SCAN+rVV10 predicts that tetragonal Ir$_3$MoTi$_2$Hf$_2$ (space group I-4m2, no. 119) (remark: doubtful: it includes the strain energy of another functional's geometry) has a formation energy of -0.94 eV atom⁻¹.
MS2 predicts that pyrite-type GeN$_2$ (remark: doubtful) has a direction-averaged hole mass m$_h$ (harmonic mean) of 0.501 m₀.
r2SCAN+SOC gives tetragonal Hf$_6$Ta (space group I4/mmm, no. 139) (remark: doubtful) a density of states N(E) averaged over approximately E$_F$ ± 0.2 eV of 1.403 states/eV per atom.
PBEsol predicts that B2 WMo has a density of states N(E) averaged over approximately E$_F$ ± 0.2 eV of 0.518 states/eV per atom and an average band velocity magnitude at E$_F$ of 6.427 10⁵ m/s.
PBEsol gives CoRuZrSi2 (space group F222) a formation energy of -0.84 eV atom⁻¹.
EAM (force field) gives orthorhombic AlW$_5$Ti$_6$ (space group Immm, no. 71) (-1.5% uniaxial strain along [100]) an E$_{strained}$ − E$_{unstrained}$ of 2.691 meV atom⁻¹ and an applied uniaxial stress (σ > 0 for tension) of -3.378 GPa.
HLE17 predicts that tetragonal AgGdOSe (space group P4/nmm, no. 129) (on the lattice of LaAgOSe) has a maximum site-projected spin moment of 6.595 μB.
HSE06 gives RuPdAs (space group F-43m) a wavenumber of the lowest-lying optical phonon at the Brillouin zone centre (negative if imaginary) of 221.2 cm^-1.
mBJ gives hexagonal diamond Si (+2.25% shear strain between [0001] and [1-100]) a direction-averaged hole mass m$_h$ (harmonic mean) of 0.303 m₀. In experiments on unstrained Si (Fd-3m), the hole mass is 0.49 m_e (300 K).
SevenNet-0 (machine-learned potential) predicts that cubic perovskite PuBaO$_3$ has a V/N of 17.2 Å^3/atom. When PuBaO3 (Pnma) is measured, the volume is 16.84 Å³/atom (diffraction).
r²SCAN gives orthorhombic CoCsS$_2$ (space group Immm, no. 71) (-0.75% biaxial strain in the (100) plane) a cell length a of 5.391 Å, a unit-cell edge length b of 7.125 Å, a unit-cell parameter c of 12.04 Å, a mass per unit volume of 3.675 g/cm3, an avg. NN distance r$_{NN}$ of 2.532 Å and a shortest Co–neighbor distance in the first coordination shell of 2.208 Å.
r2SCAN+D3(BJ) gives Ga6TeSe2S3 (space group P3m1) (+0.5% uniaxial strain along [1-100]) an E$_{strained}$ − E$_{unstrained}$ of 0.147 meV atom⁻¹ and an applied uniaxial stress (σ > 0 for tension) of 0.502 GPa.
r²SCAN predicts that tetragonal InAu$_6$Pd (space group I4/mmm, no. 139) has a mass per unit volume of 16.62 g/cm3, an avg. NN distance r$_{NN}$ of 2.870 Å, a cell length a of 4.058 Å, a unit-cell parameter c of 17.03 Å and a mean distance d$_{avg}$ of the 12 nearest atoms from the In site of 2.906 Å.
PET-OMat-S (machine-learned potential) predicts that TaCoGa2 (space group Cmcm) has a wavenumber of the lowest-lying optical phonon at the Brillouin zone centre (negative if imaginary) of 33.24 cm^-1.
LDA gives orthorhombic RhIrMnV (space group Pmmm, no. 47) (+3% biaxial strain in the (001) plane) a net spin moment of 0.32 μB per atom.
PBEsol gives orthorhombic RhNb$_2$ (space group Fmmm, no. 69) a K$_0$ of 215 GPa.
SevenNet-l3i5 (machine-learned potential) predicts that rhombohedral Zr$_4$C$_3$ (space group R-3m, no. 166) has an elastic stiffness constant C$_{44}$ of 73.76 GPa, a ν$_H$ of 0.267, a polycrystalline longitudinal sound velocity of 6.835 km s⁻¹, an isotropic aggregate V$_S$ of 3.855 km s⁻¹ and a Debye temperature from elastic constants of 518.3 K.
CHGNet 0.3.0 (machine-learned potential) gives cubic ZnFeMnMo (space group F-43m, no. 216) (-4.5% biaxial strain in the (001) plane) an E$_{strained}$ − E$_{unstrained}$ of 4.999 meV atom⁻¹ and a mean in-plane stress σ$_∥$ (positive = tensile) of 0.395 GPa.
PBEsol predicts that Ta4Ru5Ag (space group C2/m) has a Debye temperature from elastic constants of 339.5 K.
mBEEF predicts that trigonal AuPdSb$_2$ (space group P-3m1, no. 164) (at 2 GPa) has a V/N of 21.1 Å^3/atom.
HSE06 gives trigonal SiGe (space group P3m1, no. 156) a K$_0$ of 85 GPa.
r²SCAN gives tetragonal PtBa$_2$LiO$_6$ (space group P4/mmm, no. 123) (P4/mmm order with 33% unlike pairs) a mass per unit volume of 7.121 g/cm3 and an avg. NN distance r$_{NN}$ of 2.124 Å.
r²SCAN gives B20 CoSi (space group P213) (+1% uniaxial strain along [111]) a V/N of 10.6 Å^3/atom.
MS1 gives rhombohedral InHf$_2$N (space group R-3m, no. 166) a computed bandgap energy of 0.00 eV.
PBEsol gives orthorhombic Mg$_5$FeZr$_6$ (space group Immm, no. 71) a K$_0$ of 66 GPa.
PBEsol predicts that tetragonal La$_2$SbSe (space group P4/mmm, no. 123) has a density of states N(E) averaged over approximately E$_F$ ± 0.4 eV of 0.463 states/eV per atom and a total energy with respect to the R-3m-ordered phase of 17.59 meV atom⁻¹.
PET-OMat-S (machine-learned potential) gives rhombohedral GaCu$_2$RhSc$_4$ (space group R-3m, no. 166) a K$_0$ of 94 GPa.
r²SCAN gives full-Heusler Rh$_2$MnSi a K$_0$ of 228 GPa.
MACE-MPA-0+D3(BJ) (machine-learned potential) predicts that triclinic C$_5$H$_4$N$_2$O$_3$S$_2$ (space group P-1, no. 2) (at 2 GPa) (remark: doubtful: it relaxed to a cell whose proportions differ from the given one's by over 8%) has a V/N of 10.6 Å^3/atom. As measured, C5H4N2O3S2 (P-1) at ambient pressure has a volume of 11.38 Å³/atom (293 K, diffraction).
HSE06 gives cubic VCsCl$_6$ (space group F-43m, no. 216) a ν$_H$ of 0.374, a polycrystalline longitudinal sound velocity of 1.641 km s⁻¹, an isotropic aggregate V$_S$ of 0.736 km s⁻¹ and a Debye temperature from elastic constants of 75.20 K.
MACE-MPA-0 (machine-learned potential) predicts that monoclinic VHfSi$_4$C$_6$ (space group Cm, no. 8) (remark: without LO-TO splitting) has a highest phonon wavenumber at q = 0 (without LO–TO splitting) of 683 cm^-1.
BEEF-vdW predicts that hexagonal In$_3$PdIrHf$_3$ (space group P-6, no. 174) (-1% biaxial strain in the (11-20) plane) has a density of states N(E) averaged over approximately E$_F$ ± 0.2 eV of 0.429 states/eV per atom.